half-Heusler LuAuSn by HSE06 -> calculated Eg^dir 1.35 eV
ZnSnO2F2 (space group Pmma, orthorhombic) by HSE06 -> calculated Eg^dir 3.63 eV
Ag3AuIn2Ga2Te8 (space group P2, monoclinic) by HSE06 -> calculated Eg^dir 0.86 eV
(NH3OH)N5·2H2O (space group P2_1/c, monoclinic) by HSE06+D3 -> calculated Eg^dir 7.46 eV, theoretical density 1.50 g cm⁻³, energy above the lowest-energy combination of other phases 264 meV per atom
CaMnO3 (space group Cmcm, orthorhombic) by r2SCAN+U -> calculated Eg^dir 1.52 eV; vs lab value: CaMnO3 (Pnma): band gap = 1.55 eV (onset of optical conductivity)
Sc2Si4O11 (space group C2, monoclinic) by HSE06 -> calculated Eg^dir 6.68 eV
MgSc2S4 (space group Fd-3m, cubic) by HSE06 -> calculated Eg^dir 2.61 eV; vs lab value: band gap = 3.0 eV (powder, 300 K, optical)
AgAuO3 (space group C2) by HSE06 -> calculated Eg^dir 2.05 eV